Computed values

formula & symmetry & system & functional & remark & result & measured \\
\hline
Bi$_{2}$SbSc$_{6}$Te$_{3}$ & C2/m & -4.5% biaxial strain in (001), no Poisson relaxation & HSE06 & - & mean density of states in a window of roughly ±0.4 eV centred on E$_{F}$ 0.397 states/eV per atom; ΔE vs. the undeformed cell 54.61 meV/atom; average in-plane stress (tensile positive) -8.300 GPa & - \\
As$_{2}$In$_{6}$N$_{3}$P & P3m1 & P3m1 atomic arrangement with 0% mixed pairs & PBEsol & - & mean density of states in a window of roughly ±0.4 eV centred on E$_{F}$ 0.112 states/eV per atom; configurational energy relative to the ordered P3m1 structure containing 33% unlike pairs -22.14 meV/atom & - \\
Ba$_{3}$HfO$_{9}$Sc$_{2}$ & P$\bar{3}$m1 & (0001) in-plane biaxial strain of -0.5% & rSCAN & - & mean density of states in a window of roughly ±0.4 eV centred on E$_{F}$ 0.795 states/eV per atom & - \\
La2Pt8NiPd & P63/mmc & - & r2SCAN+rVV10 & - & mean density of states in a window of roughly ±0.4 eV centred on E$_{F}$ 0.685 states/eV per atom; configurational energy (P$\bar{6}$m2 ordering taken as zero) -0.175 meV/atom & - \\
Pd$_{5}$Ti$_{2}$Zr & P4mm & - & HSE06 & - & mean density of states in a window of roughly ±0.4 eV centred on E$_{F}$ 0.459 states/eV per atom & - \\
ordered Ta$_{0.5}$Nb$_{0.5}$S$_{2}$ & P$\bar{3}$m1 & - & rVV10 & - & mean density of states in a window of roughly ±0.4 eV centred on E$_{F}$ 0.692 states/eV per atom & - \\
L10 PtFe & P4/mmm & +1.6% biaxial strain in the (001) plane, other dimensions held & PBEsol & not the ground state & mean density of states in a window of roughly ±0.4 eV centred on E$_{F}$ 1.195 states/eV per atom; largest on-site spin moment 2.983 Bohr magnetons; ΔE vs. the undeformed cell 8.820 meV/atom; average in-plane stress (tensile positive) 7.362 GPa & PtFe (P4/mmm): ordered moment 2.8 μB (for Fe, by neutron diffraction, on a bulk sample) \\
Cu$_{4}$Pd$_{3}$Pt & Im$\bar{3}$m & - & PBEsol & - & mean density of states in a window of roughly ±0.4 eV centred on E$_{F}$ 1.133 states/eV per atom & - \\
BCo$_{2}$Fe & Pnma & (010) in-plane biaxial strain of -1.2% & PBEsol & - & mean density of states in a window of roughly ±0.4 eV centred on E$_{F}$ 0.945 states/eV per atom; spin polarization ratio near the Fermi energy -49.95 %; largest on-site spin moment 2.220 Bohr magnetons; ΔE vs. the undeformed cell 2.330 meV/atom; average in-plane stress (tensile positive) -3.411 GPa & - \\
IrNi6AgAl8 & Cmmm & - & vdW-DF3-opt1 & - & mean density of states in a window of roughly ±0.4 eV centred on E$_{F}$ 0.387 states/eV per atom & - \\
GeHfRu & Pnma & (100) in-plane biaxial strain of +1% & SOGGA & - & mean density of states in a window of roughly ±0.4 eV centred on E$_{F}$ 0.428 states/eV per atom & - \\
silver(II) hexafluoroantimonate & P$\bar{1}$ & +1.6% biaxial strain in (001), no Poisson relaxation & LDA & doubtful: the average over energy may be far from the value at the Fermi level itself, and can even change the other way & mean density of states in a window of roughly ±0.4 eV centred on E$_{F}$ 0.251 states/eV per atom & - \\
P$_{4}$Ti & Cmmm & - & r2SCAN+D3(BJ) & - & mean density of states in a window of roughly ±0.4 eV centred on E$_{F}$ 0.410 states/eV per atom; G$_{H}$ 75.89 GPa; VRH Young's modulus 185.9 GPa; Hill-averaged Poisson ratio 0.225 & - \\
Sm2CrMoO8 & I-4m2 & +4.5% uniaxial strain along [001], other dimensions held & HSE06 & doubtful: the run may have ended in a false, metastable or unconverged electronic or spin state & mean density of states in a window of roughly ±0.4 eV centred on E$_{F}$ 0.426 states/eV per atom; spin polarization ratio near the Fermi energy 98.90 %; largest on-site spin moment 5.480 Bohr magnetons & - \\
MoO$_{6}$TiV & P$\bar{3}$1c & lattice fixed to that of TiMoTaO$_{6}$ & PBEsol & - & mean density of states in a window of roughly ±0.4 eV centred on E$_{F}$ 0.490 states/eV per atom; spin polarization ratio near the Fermi energy 63.52 %; largest on-site spin moment 1.474 Bohr magnetons & - \\
K2VCl3F & Immm & no spin & PBEsol & - & mean density of states in a window of roughly ±0.4 eV centred on E$_{F}$ 0.819 states/eV per atom; ΔE with respect to the FM-initialized state 1118 meV per V atom & - \\